We ran rVV10 on CaFe2I6 [C2/m] and found that its largest local spin magnetic moment μ_spin is 3.455 μB. When AuCoNa2O4 [Pm] is calculated with GGA-PBEsol, the largest local spin magnetic moment μ_spin is 1.453 μB. When Ni2BiPO7 [Cm] (on the lattice of Ni2VPO7) is calculated with HSE, the largest local spin magnetic moment μ_spin is 1.742 μB. When Br2Cl4K2Mn [I4/mmm] is calculated with DD-r²SCANH, the largest local spin magnetic moment μ_spin is 3.520 μB. We ran HSE on CeRbS2 [R-3m] (+1.2% uniaxial strain along [1-100]) and found that its largest local spin magnetic moment μ_spin is 0.985 μB, its strain energy Es is 0.780 meV atom⁻¹ and its uniaxial stress σ (positive in tension) is 0.806 GPa. We ran r²SCAN on LiFeHf2O6 [R3] (on the lattice of LiFeTi2O6) and found that its largest local spin magnetic moment μ_spin is 4.006 μB. We ran SOGGA11 on Ni2Si2Ti [P4/mbm] (on the lattice of MoNi2Si2) (remark: doubtful) and found that its largest local spin magnetic moment μ_spin is 0.000 μB. We ran HSE on anhydrous copper nitroprusside (C5CuFeN6O) (+2.4% biaxial strain in the (001) plane, other dimensions held) and found that its largest local spin magnetic moment μ_spin is 0.815 μB, its strain energy Es is 11.11 meV atom⁻¹ and its average in-plane stress (tensile positive) is 3.472 GPa. When AlCs2Te4V [C2] is calculated with r²SCAN+rVV10, the largest local spin magnetic moment μ_spin is 2.025 μB and the enthalpy of mixing ΔH_mix from the C2/c end members CsVTe2 and CsAlTe2 is 3.581 meV atom⁻¹. When CuF6Sn [P-1] is calculated with HSE, the largest local spin magnetic moment μ_spin is 0.868 μB. When F6FeFr [R-3] (on the lattice of FrOsF6) is calculated with HISS, the largest local spin magnetic moment μ_spin is 2.678 μB. We ran r²SCAN on Cu2GeO4 [C2/c] (+2.4% uniaxial strain along [100], other dimensions held) and found that its largest local spin magnetic moment μ_spin is 0.684 μB, its strain energy Es is 6.658 meV atom⁻¹ and its uniaxial stress σ (positive in tension) is 8.110 GPa. In experiments on unstrained Cu2GeO4 (I41/amd), the ordered moment is 0.89 μB (for Cu, 2 K, neutron powder diffraction). We ran TASK on MnS2Sc2Se2 [P1] and found that its largest local spin magnetic moment μ_spin is 4.445 μB. When AlMnPb [Pnma] is calculated with HSE, the largest local spin magnetic moment μ_spin is 4.319 μB. We ran GGA-PBEsol on CrNbO6Sr2 [C2/m] (remark: not the ground state) and found that its largest local spin magnetic moment μ_spin is 2.342 μB. We ran HSE on MnO3Si [Pmma] (remark: not the ground state) and found that its largest local spin magnetic moment μ_spin is 4.310 μB.